When TaHf₃N₄ (R3̄m) (at 1.5 GPa) is calculated with PET-OMat-S (machine-learned potential), the volume is 11.3 Å³/atom.

We ran DFT (LDA) on Nb2WMo3 (Cmm2) (-3% biaxial strain in the (001) plane, other dimensions held) and found that its density of states within about 0.2 eV of the Fermi level is 0.504 states/eV per atom.

When Sc₃Al₂InN₆ (P1) (P1 order) is calculated with LAK (remark: doubtful: it includes the strain energy of another functional's geometry), the energy relative to the Cm order is -5.547 meV/atom.

We ran hybrid DFT (HSE06) on LiCrS₂ (C2/m) (+0.8% biaxial strain in the (001) plane) and found that its net moment is 0.00 μB/atom.

We ran PET-OMat-S (machine-learned potential) on Li₄Nb₃Mn₃Te₂O₁₆ (Cm) (-1.2% uniaxial strain along [010]) (remark: not the ground state) and found that its energy relative to the unstrained cell is 0.795 meV/atom and its uniaxial stress, positive in tension is -1.666 GPa.

When Cs2LiLaCl6 (P4/mmm) (P4/mmm order with 67% unlike pairs) is calculated with CHGNet 0.3.0 (machine-learned potential), the volume is 32.8 Å³/atom.

We ran DFT (LDA) on MoSeTe (P6₃mc) and found that its calculated smallest direct gap is 1.283 eV.

When Ti₄ZnPbC₂ (P6̄m2) is calculated with MACE-MPA-0 (machine-learned potential), the volume is 14.8 Å³/atom.

We ran PET-OMat-S (machine-learned potential) on Hf₂Ta₃N₅ (R3̄m) and found that its lowest optical phonon at the zone centre (negative if imaginary) is 73.43 cm⁻¹.

We ran DFT (PBE) on Ga2LuAlO6 (R3) (+1% uniaxial strain along [0001]) and found that its volume is 10.6 Å³/atom.

When SnSi2CGe2 (P3m1) (at 15 GPa) is calculated with rSCAN, the density of states within about 0.4 eV of the Fermi level is 0.132 states/eV per atom.

We ran DFT (PBEsol) on LaYSc₂O₆ (P3̄m1) (+3.6% shear strain between [11-20] and [0001]) and found that its mean distance to the nearest neighbour is 2.099 Å, its shortest distance from O to its first shell of neighbours is 2.012 Å and its longest distance from O to its first shell of neighbours is 2.105 Å.

We ran DFT (PBE) on L21 Ni₂MnIn and found that its density of states within about 0.4 eV of the Fermi level is 0.694 states/eV per atom, its spin polarisation near the Fermi level is -29.33 % and its largest spin moment on one atom is 3.582 μB. Measurements on Ni2MnIn (Fm-3m) find an ordered moment of 3.7 μB (for Mn, 15 K, XMCD).

We ran DFT (PBEsol) on AgCuAs₂S₂ (Pmn2₁) (-1.5% uniaxial strain along [100]) and found that its density of states within about 0.4 eV of the Fermi level is 0.085 states/eV per atom, its energy relative to the unstrained cell is 0.847 meV/atom and its uniaxial stress, positive in tension is -0.856 GPa.

When TiOS (Cmmm) is calculated with DFT (PBE), the energy of formation is -2.01 eV/atom.

We ran DFT (LDA) on C15 ZrV₂ (-1.2% biaxial strain in the (001) plane) and found that its volume is 15.4 Å³/atom. Measurements on unstrained ZrV2 (Fd-3m) find a volume of 17.15 Å³/atom (diffraction).